First-principles data

compound  symmetry  case  theory  calculated VBM–CBM gap [eV]  experiment
AuS₂I  C2/m, no. 12  start: r²SCAN  GW (G0W0@r2SCAN)  0.97  -
YBi₂O₄Cl  P4/mmm, no. 123  -  HSE  2.37  band gap 2.5 eV (powder, diffuse reflectance)
Sb₂S₃  Cm, no. 8  -  HSE06+D3  0.72  Sb2S3 (orthorhombic, Pnma): band gap 1.72 eV (298 K, direct)
Cs₂MgCdH₆  P3̄m1, no. 164  -  PBE0  3.60  -